When CuInSe2 in R3m is calculated with PET-OMat-S (machine-learned potential) (remark: without LO-TO splitting), the highest phonon wavenumber at q = 0 (without LO–TO splitting) is 218 cm-1. When CuInSe2 (I-42d) is measured, the highest zone-centre phonon is 212 cm⁻¹ (unpolarised far-infrared reflectivity).
When HfTi2N3 in I4/mmm, no. 139 is calculated with PBEsol (remark: without LO-TO splitting), the highest phonon wavenumber at q = 0 (without LO–TO splitting) is 616 cm-1.
When Pt3NiS4 in Pmmm, no. 47 is calculated with SevenNet-0 (machine-learned potential) (remark: without LO-TO splitting), the highest phonon wavenumber at q = 0 (without LO–TO splitting) is 412 cm-1.
We ran PET-MAD-S 1.6+D3(BJ) (machine-learned potential) on Sb4S3Te3 in C2/m, no. 12 (remark: without LO-TO splitting) and found that its highest phonon wavenumber at q = 0 (without LO–TO splitting) is 245 cm-1.
When Hf2Zr3C2N3 in Immm is calculated with PET-OMAD-S (machine-learned potential) (remark: without LO-TO splitting), the highest phonon wavenumber at q = 0 (without LO–TO splitting) is 602 cm-1.
When Ni2GeSi in Pmc2_1, no. 26 is calculated with PET-OMat-S (machine-learned potential) (remark: without LO-TO splitting), the highest phonon wavenumber at q = 0 (without LO–TO splitting) is 363 cm-1.
When GeSb2Se4 in R-3m, no. 166 is calculated with PET-OMAD-S (machine-learned potential) (remark: doubtful: it relaxed to a cell whose proportions differ from the given one's by over 8%; without LO-TO splitting), the highest phonon wavenumber at q = 0 (without LO–TO splitting) is 223 cm-1.
When W3Ge2Si4 in C2/m, no. 12 is calculated with PET-MAD-S 1.6 (machine-learned potential) (remark: without LO-TO splitting), the highest phonon wavenumber at q = 0 (without LO–TO splitting) is 410 cm-1.
When MgSb2 in P2_1/m, no. 11 is calculated with PET-OMat-S (machine-learned potential) (remark: without LO-TO splitting), the highest phonon wavenumber at q = 0 (without LO–TO splitting) is 234 cm-1.
When FeCoNi2 in P4mm, no. 99 is calculated with MEAM (force field) (remark: without LO-TO splitting), the highest phonon wavenumber at q = 0 (without LO–TO splitting) is 304 cm-1.
We ran Stillinger-Weber (force field) on Cd2Zn3S3Te2 in R3m, no. 160 (remark: without LO-TO splitting) and found that its highest phonon wavenumber at q = 0 (without LO–TO splitting) is 439 cm-1.
When HfTiC in Cmmm, no. 65 is calculated with PET-OMat-S (machine-learned potential) (remark: without LO-TO splitting), the highest phonon wavenumber at q = 0 (without LO–TO splitting) is 630 cm-1.
We ran PET-MAD-S 1.6 (machine-learned potential) on TiTaAgAl3 in Amm2, no. 38 (remark: without LO-TO splitting) and found that its highest phonon wavenumber at q = 0 (without LO–TO splitting) is 335 cm-1.
When IrRhZnGe in F-43m, no. 216 is calculated with PBE (remark: without LO-TO splitting), the highest phonon wavenumber at q = 0 (without LO–TO splitting) is 203 cm-1.
When Ta2NbC3 in Immm, no. 71 is calculated with PET-MAD-S 1.6 (machine-learned potential) (remark: without LO-TO splitting), the highest phonon wavenumber at q = 0 (without LO–TO splitting) is 590 cm-1.
We ran PBEsol on SnSiO4 in C2221 (remark: without LO-TO splitting) and found that its highest phonon wavenumber at q = 0 (without LO–TO splitting) is 1036 cm-1.
When ThPd in Pnma, no. 62 is calculated with PBEsol (remark: without LO-TO splitting), the highest phonon wavenumber at q = 0 (without LO–TO splitting) is 140 cm-1.
When ZnSnAsSb in R3m is calculated with PET-MAD-S 1.6 (machine-learned potential) (remark: without LO-TO splitting), the highest phonon wavenumber at q = 0 (without LO–TO splitting) is 227 cm-1.
We ran MACE-MPA-0 (machine-learned potential) on MnCoPd2 in Pmmm (remark: without LO-TO splitting) and found that its highest phonon wavenumber at q = 0 (without LO–TO splitting) is 201 cm-1.
When InGaNAs in P3m1 is calculated with PET-OMat-S (machine-learned potential) (remark: without LO-TO splitting), the highest phonon wavenumber at q = 0 (without LO–TO splitting) is 497 cm-1.
We ran PBEsol on SnGe2SeTe2 in P3m1 (remark: without LO-TO splitting) and found that its highest phonon wavenumber at q = 0 (without LO–TO splitting) is 170 cm-1.
When CdSnP2 in R3m, no. 160 is calculated with MACE-MPA-0 (machine-learned potential) (remark: without LO-TO splitting), the highest phonon wavenumber at q = 0 (without LO–TO splitting) is 313 cm-1.
We ran MACE-MPA-0 (machine-learned potential) on MnFeNi in Pmmm, no. 47 (remark: without LO-TO splitting) and found that its highest phonon wavenumber at q = 0 (without LO–TO splitting) is 244 cm-1.
We ran PET-OMAD-S (machine-learned potential) on AuInSn in C2/m, no. 12 (remark: without LO-TO splitting) and found that its highest phonon wavenumber at q = 0 (without LO–TO splitting) is 136 cm-1.